Calculated properties

Compound	Symmetry	System	Theory	Remark	Volume [Å³/atom]	measured
cubic Sn3PbTe4	Pm-3m, cubic	under 3 GPa	DFT-LDA	-	29.0	-
trigonal ordered In0.5Ga0.5P	P3m1, trigonal	biaxially strained by +3% in the (0001) plane	DFT (PBEsol)	-	23.8	-
orthorhombic PF3	Ama2, orthorhombic	-	HSE06+D3	-	18.2	-
monoclinic Zr5NbC5	C2/m, monoclinic	-	DFT (PBEsol)	-	13.5	-
monoclinic NaAl2S3I	Cm, monoclinic	-	DFT-LDA	-	25.0	-
Ti5NbCo6	Immm	-	SevenNet-l3i5 (machine-learned potential)	doubtful: it relaxed to a cell whose proportions differ from the given one's by over 8%	13.4	-
tetragonal Y2ScInN	P4/mmm, tetragonal	-	DFT (PBEsol)	-	20.2	-
1T-MnTe2	-	-	r²SCAN+rVV10	-	26.3	MnTe2 (Pa-3): volume = 27.89 Å³/atom (diffraction)
Zr2Ta3NbN2	P4mm	-0.8% biaxial strain in the (001) plane	DFT (PBEsol)	-	14.9	-
triclinic C16H4Cl4N4	P-1, triclinic	-	rVV10	-	12.4	volume = 12.89 Å³/atom (296 K, diffraction)
Ag5Ge	C2/m	-	PET-MAD-S 1.6 (machine-learned potential)	-	17.4	-
monoclinic Sc5Sn4	C2/m, monoclinic	-	r2SCAN meta-GGA	-	23.0	-